Calculated properties

Measurements on Fe3Si (Fm-3m) find a volume of 11.34 Å³/atom (diffraction). At the HSE06 level, Fe3Si in Fm-3m shows a volume of 11.8 Å³ per atom.

At the HSE06 level, WSnS3Se in Pm shows a density of states within about 0.2 eV of the Fermi level of 0.152 states/eV per atom.

According to SG4, Ta4MoSe10 in R3m (remark: doubtful: it includes the strain energy of another functional's geometry) has a formation energy of -0.81 eV per atom.

At the HSE06 level, Zr3Zn4Si2 in P-62m shows a formation energy of -0.50 eV per atom.

According to PBEsol, NiCu2 in Cmcm has an elastic Debye temperature of 408.6 K.

According to HSE06+D3(BJ), Ta2WMoSe8 in P-6m2 (-0.8% uniaxial strain parallel to [11-20]) has a density of states within about 0.4 eV of the Fermi level of 0.265 states/eV per atom.

At the PET-OMat-S (machine-learned potential) level, CoPt5 in Amm2 shows a bulk modulus of 225 GPa.

According to mBEEF, Ti2Co3Cu in R-3m (remark: doubtful) has a volume of 12.8 Å³ per atom.

At the PET-MAD-S 1.6 (machine-learned potential) level, Cu2In3Sn2 in C2/m (remark: without LO-TO splitting) shows a highest zone-center phonon of 162 cm⁻¹.

In experiments on unstrained GeO2 (hexagonal, quartz type, P3121), the band gap is 6.6 eV. According to LDA, α-quartz GeO2 in P3_121 (-2% uniaxial strain parallel to [0001]) has a theoretical smallest direct gap of 3.580 eV.

At the r²SCAN+rVV10 level, Ge2Cu3ZnO6 in P4mm (at the lattice parameters of Ge2Sn3ZnO6) shows a mean distance to the nearest neighbour of 1.941 Å and a mean distance from the Cu site to its 4 nearest neighbours of 1.902 Å.

According to PBEsol, Mn4Ni5 in I4/mmm (remark: not the ground state) has an elastic constant C13 of 156.9 GPa, an elastic constant C33 of 263.2 GPa, an elastic constant C44 of 138.9 GPa, a largest spin moment on one atom of 2.834 μB, a Poisson's ratio (Hill average) of 0.291 and a longitudinal speed of sound in a polycrystal of 6.168 km/s.

According to MACE-MPA-0 (machine-learned potential), Cu2MgSnSTe3 in Cm has a volume of 28.1 Å³ per atom.

At the LDA level, ScTaS4 in P2/m (+1.6% isotropic strain within the (100) plane) shows a volume of 19.7 Å³ per atom.

According to rMS-RPBEl, TaRuW2Mo2 in I4/mmm has a density of states within about 0.4 eV of the Fermi level of 0.944 states/eV per atom.

According to PBEsol, V4Ir4Zn3Cu in I4mm has a density of states within about 0.4 eV of the Fermi level of 0.419 states/eV per atom.